Simulation summary

matlockite-type ClFSr in No. 129, +2.4% biaxial strain parallel to (001) by GGA-PBEsol → lowest q = 0 optical phonon frequency ν_opt (minus sign if imaginary) 103.9 cm⁻¹, mean electronic dielectric constant ε_∞ 2.963, directionally averaged long-wavelength refractive index 1.721, optical anisotropy Δn (n_e − n_o) -0.013 [expt.: unstrained ClFSr (P4/nmm): electronic permittivity 2.645 (along c), refractive index 1.627 (at 589 nm, least principal value)]
CNRuTi in No. 186 by WC → density of states within about 0.2 eV of the Fermi energy 0.438 states/eV per atom
CdS4Zn3 in No. 156 by WC → elastic stiffness coefficient c33 149.5 GPa, elastic stiffness coefficient c44 21.46 GPa
AlGeIn in No. 194 by PET-OMat-S (machine-learned potential) (remark: doubtful: it relaxed to a cell whose proportions differ from the given one's by over 8%) → arithmetic mean of the Voigt and Reuss shear moduli 7.79 GPa, isotropic Young's modulus in the Voigt–Reuss–Hill (VRH) scheme 21.84 GPa, elastic stiffness coefficient c11 78.38 GPa, elastic stiffness coefficient c12 66.39 GPa, elastic stiffness coefficient c13 25.24 GPa, elastic stiffness coefficient c33 27.47 GPa
VO2 (vanadium dioxide) in No. 225 by MACE-MPA-0 (machine-learned potential) (remark: without LO-TO splitting) → maximum zone-center phonon frequency (no LO-TO splitting) 434 cm⁻¹ [expt.: VO2 (low-temperature phase, P21/c): highest zone-centre phonon 710 cm⁻¹ (infrared-active, E perpendicular to a_m, infrared spectroscopy)]
GdInLi2 in No. 225 by GGA-PBEsol → total magnetic moment per atom 1.77 μB/atom
Ba2O6SnTi in No. 123 by PET-MAD-S 1.6+D3(BJ) (machine-learned potential) → cell volume per atom 13.3 Å3/atom
Cu2LiP2 in No. 139, +2.4% strain along [001], no Poisson relaxation by PET-OMat-S (machine-learned potential) → ΔE vs. the undeformed cell 5.157 meV per atom, axial stress under uniaxial loading (tensile positive) 4.676 GPa
BiSBr (bismuth sulfobromide) in No. 62, at the lattice parameters of BiSCl by PBE0@PBE → calculated electronic band gap 3.18 eV [expt.: unstrained BiSBr (Pnma): optical gap 1.96 eV (optical absorption)]
Ga6NbV in No. 12 by MACE-MPA-0 (machine-learned potential) → cell volume per atom 15.3 Å3/atom
AsMg3P in No. 25, +1% biaxial strain parallel to (001) by r²SCAN → cell volume per atom 23.1 Å3/atom
RbNaO in P4/nmm by MACE-MPA-0 (machine-learned potential) → E_f -0.88 eV/atom
CGe2O6 in No. 5, at the lattice parameters of Si2CO6 by MACE-MPA-0 (machine-learned potential) → arithmetic mean of the Voigt and Reuss shear moduli 40.11 GPa, isotropic Young's modulus in the Voigt–Reuss–Hill (VRH) scheme 107.3 GPa, ν_VRH 0.338, aggregate compressional wave velocity V_P 6.133 km s⁻¹, isotropic aggregate V_S 3.034 km s⁻¹, elastic-constant Debye temperature T_D 459.8 K
Ba2LaO6Sb in No. 225 by r²SCAN → E_f -2.85 eV/atom
orthorhombic nickel monosilicide in No. 62, uniaxial strain ∥ [010]: +1% by GGA-PBE → d_max from Ni to its first coordination shell 2.702 Å, average lateral strain -0.414 %
Co11ZnO16 in P-4m2 by r²SCAN → total magnetic moment per atom 0.11 μB/atom
Mg2ZrTiO6 in P4/mmm by SevenNet-0 (machine-learned potential) → cell volume per atom 12.7 Å3/atom
Ag4Au in No. 68 by MACE-MPA-0 (machine-learned potential) → cell volume per atom 20.4 Å3/atom
AsNbPTa in No. 44 by r²SCAN → cell volume per atom 16.7 Å3/atom
Fe2PtB2 in Cmcm by GGA-PBE → cell volume per atom 9.9 Å3/atom
As2GaIn3Sb2 in No. 8, +2.4% biaxial strain parallel to (010), zero out-of-plane strain by r²SCAN → ΔE vs. the undeformed cell 12.88 meV per atom, mean in-plane stress σ_∥ (positive = tensile) 2.723 GPa
MnNNi3 in No. 123 by GGA-PBEsol → density of states within about 0.2 eV of the Fermi energy 0.989 states/eV per atom, degree of spin polarisation around E_F -11.82 %, maximum site-projected spin moment 2.633 μB
O5PSb in No. 15 by LDA → cell volume per atom 12.3 Å3/atom [expt.: volume 12.35 Å³/atom (diffraction)]
FeGe2 (iron digermanide) in No. 69, at 5 gigapascals by MACE-MPA-0 (machine-learned potential) → cell volume per atom 14.0 Å3/atom
InGa2N3 in Cm, -3% uniaxial strain along [010] by GGA-PBEsol → ΔE vs. the undeformed cell 8.493 meV per atom, axial stress under uniaxial loading (tensile positive) -7.190 GPa
O6Pb2SnZr in No. 160 by GGA-PBEsol → average electron effective mass 0.35 m_e
Ge2BiSbTeSe4 in Cm, -3.6% biaxial strain in the (100) plane, other dimensions held by GGA-PBE → average nearest-neighbor distance ⟨d_NN⟩ 2.669 Å, smallest first-neighbour distance of germanium 2.562 Å, d_max from Ge to its first coordination shell 2.858 Å
MgZrO3 in Cm, -3.6% biaxial strain in the (001) plane by r²SCAN (remark: doubtful) → ΔE vs. the undeformed cell 29.97 meV per atom
MnFe2Co4Ni5 in Pmmm, +1.2% uniaxial strain along [001] by vdW-DF → density of states within about 0.4 eV of the Fermi energy 1.006 states/eV per atom, degree of spin polarisation around E_F -20.50 %, maximum site-projected spin moment 2.746 μB
VS2 (vanadium disulfide), two-dimensional structure by GGA-PBE → degree of spin polarisation around E_F 0.85 %
AlSb in F-43m by GGA-PBEsol → hole conductivity effective mass (directional harmonic mean) 0.159 m_e [expt.: hole mass 0.4 m_e]
Ge3Si3N8 in Pm, -0.75% biaxial strain in the (001) plane by r²SCAN → ΔE vs. the undeformed cell 1.896 meV per atom, mean in-plane stress σ_∥ (positive = tensile) -3.236 GPa